Compound; Space group; System; Method; Remark; Result; measured
CHfSbTi; P-6m2; -; DFT-PBEsol; -; "wavenumber of the lowest-lying optical phonon at the Brillouin zone centre (negative if imaginary) 69.25 cm^-1; phonon contribution to the basal-plane electrical resistivity at 300 K 19.61 μΩ-cm; 300 K lattice-scattering resistivity along c 42.14 μΩ-cm; electron-phonon coupling constant λ 0.528; electron mean free path at 300 K 5.098 nm"; -
Ni₂PdRu; P4/mmm; fixed MnPdNi₂ cell; HISS; "doubtful: the cells may be in different spin or electronic states, so their differences needn't come from the stated change; without LO-TO splitting"; highest Γ-point phonon frequency 228 cm^-1; -
Mg₂NiSc₂; Fmmm; -; DFT-PBEsol; -; volume 20 Å³ per atom; -
MnP-type NiSi; Pnma; -; PET-OMat-S (machine-learned potential); -; volume 12 Å³ per atom; volume = 12.09 Å³/atom (diffraction)
BaCa2Sr3F6; C2/m; -; PET-MAD-S 1.6 (machine-learned potential); -; "transverse sound velocity vt of the polycrystalline aggregate 2.580 km/s; θD^el 297.1 K"; -
ZnC4H4Se4; C2; -; DFT-PBEsol; -; "one-third of the trace of the high-frequency dielectric tensor 4.522; static refractive index n(0) averaged over directions 2.127"; -
NaAsTe2; R3m; -; DFT-PBEsol; -; volume 28 Å³ per atom; -
AuCuTe₂; P3m1; -; DFT-HSE06; -; formation energy from the elements 0.0 eV/atom; -
Ag₂MoTa₄W; Amm2; fixed Ta₄WMoRu₂ cell; vdW-DF3-opt1; -; electronic density of states near the Fermi level (within about 0.2 eV) 0.746 states/eV per atom; -
Nb₆PdPt; Pm-3; -; DFT-r2SCAN; -; formation energy from the elements -0.3 eV/atom; -
AsIn₃PSb; P3m1; -; DFT-PBEsol; -; bulk elastic modulus 53 GPa; -
Au₂PdSn₄; R-3m; -; DFT-HSE06; -; calculated VBM–CBM gap 0.0 eV; -
cinnabar cadmium telluride; P3₁21; under biaxial strain of +2.4% in the (10-10) plane; DFT-r2SCAN; -; "strain energy 7.429 meV per atom; average in-plane normal stress (+ tensile, − compressive) 1.643 GPa"; -
C₃Sn₂Ti; P6₃mc; -; DFT-r2SCAN; -; "density 5.906 g/cm^3; mean distance to the closest neighbouring atom 2.106 Å; cell parameter a 3.507 Å; c lattice constant 16.97 Å; Sn-site bond length averaged over the 4 nearest neighbours 2.170 Å"; -
CuAlSTe; Cc; +1% biaxial strain in the (001) plane; PET-OMAD-S+D3(BJ) (machine-learned potential); -; volume 21 Å³ per atom; -
Ge₃SnTe₄; I-42m; -; DFT (LDA); without LO-TO splitting; highest Γ-point phonon frequency 151 cm^-1; -